Formula, Symmetry, Case, Method, Remark, Result, experimental value
Mn2Pb3O8, C2, -, r2SCAN meta-GGA, -, magnetic moment 0.31 μB/atom, -
Sr2TiRuO6, P4/mmm, "+1.5% biaxial strain in the (001) plane, other dimensions held", PET-OMAD-S (machine-learned potential), -, "energy relative to the unstrained cell 6.614 meV/atom; mean in-plane stress, positive in tension 5.783 GPa", -
Y6InGaN8, C2/m, -0.8% uniaxial strain along [010], DFT-LDA, -, longest distance from In to its first shell of neighbours 2.347 Å; mean transverse strain 0.233 %, -
BaSrZrNbO6, F-43m, -, r2SCAN meta-GGA, doubtful: it includes the strain energy of another functional's geometry, formation energy -3.30 eV/atom, -
CdMnTe2, R-3m, -, RPBE, doubtful: it includes the strain energy of another functional's geometry, formation energy -0.23 eV/atom, -
InGaSeTe, Cm, -, optB88-vdW, -, theoretical band gap 0.00 eV, -
TaSn4S9Se, P3m1, -, DFT-LDA, -, density of states within about 0.4 eV of the Fermi level 0.143 states/eV per atom, -
RuRhCo2Al4, Pmm2, uniaxial strain ε = +0.5% along [001], WC, -, theoretical band gap 0.00 eV, -
Li4Mg2PbSn, R-3m, +3% uniaxial strain along [0001], DFT (PBE), -, mean transverse strain -0.141 %, -
Pd2Ni2GeSi3, Pm, +1.5% biaxial strain in the (010) plane, DFT-LDA, -, volume 13.4 Å³/atom, -
GaAlP2, R3m, -, GLLB-SC, -, electron effective mass 0.33 m_e, -
ZrSiC2, P3m1, -, HSE06@PBE, -, theoretical band gap 1.64 eV, -
Li3SbTe3S, R3m, -, PBEsol+SOC, doubtful: the gap is so narrow that the bands may be inverted, hole mass (harmonic mean over directions) 1.589 m_e, -
Fe2PdNi, P3m1, at 5 GPa, PET-OMat-S (machine-learned potential), -, volume 12.3 Å³/atom, -
Ti3SnO8, C2/m, -, HSEsol, -, theoretical band gap 3.23 eV, -
HfTa2C3, P-3m1, uniaxial strain ε = -1% along [1-100], DFT-LDA, -, density of states within about 0.2 eV of the Fermi level 0.278 states/eV per atom, -
Sr2SnZrO6, Pmm2, -, DFT (PBE), -, formation energy -2.85 eV/atom, -
Ca6MgTl, R-3m, -3% biaxial strain parallel to (0001), rev-vdW-DF2, -, density of states within about 0.2 eV of the Fermi level 0.790 states/eV per atom, -
Ba3SrSi8, Cmmm, "+1.6% equibiaxial strain in (001), other strain components zero", DFT (PBE), -, density of states within about 0.4 eV of the Fermi level 0.486 states/eV per atom, -
CdZn2O3, P3m1, -, MACE-MPA-0 (machine-learned potential), -, volume 13.8 Å³/atom, -
HfTiO4, R-3m, on the lattice of HfZrO4, DFT (PBE), -, hole mass (harmonic mean over directions) 0.657 m_e, -
In3Al2P5, I-4m2, +2% biaxial strain parallel to (001), HSE03, -, theoretical band gap 1.81 eV, "In3Al2P5 (alloy, P63mc): band gap = 2.23 eV (nanostructure, 300 K, photoluminescence)"
ScBN2, R3m, -, DFT (PBEsol), -, hole mass (harmonic mean over directions) 2.605 m_e, -
ZrTi9Ge6, Amm2, -1.6% biaxial strain parallel to (010), PET-OMat-S (machine-learned potential), -, volume 16.2 Å³/atom, -
SiGe, P63/mmc, -, PET-OMat-S (machine-learned potential), doubtful: it relaxed to a cell whose proportions differ from the given one's by over 8%, energy relative to the P21 structure 373.2 meV/atom, -
LaCrTeO6, P-31c, -, HSE06 hybrid DFT, -, magnetic moment 0.33 μB/atom, -
ScInGa2O6, R3, +0.75% biaxial strain parallel to (0001), PBE0, -, theoretical band gap 5.10 eV, -
Li2PdAl, F-43m, in the unit cell of Li2AgAl, DFT (PBEsol), -, "elastic constant C44 40.00 GPa; Drude plasma energy (mean over directions) 7.047 eV; resistivity times mean free path, ρλ (mean over directions) 8.772 10⁻¹⁶ Ω m²; Poisson's ratio (Hill average) 0.273; longitudinal speed of sound in a polycrystal 4.563 km/s; transverse speed of sound in a polycrystal 2.548 km/s", -
Li4CuCoO4, P2/m, -, MACE-MPA-0 (machine-learned potential), -, volume 9.7 Å³/atom, -
Fe3Co4Ni5, P2/m, -, DFT (PBEsol), -, shortest distance from Co to its first shell of neighbours 2.445 Å; longest distance from Co to its first shell of neighbours 2.478 Å, -
Ba2SnGeTe4, -, 2D slab, HSE06@PBE, doubtful, ionization potential 3.62 eV, -
germanium(II) sulfide, R3m, +1.5% biaxial strain parallel to (0001), DFT-LDA, -, theoretical band gap 0.19 eV, "unstrained GeS (orthorhombic, Pnma): band gap = 1.65 eV (direct)"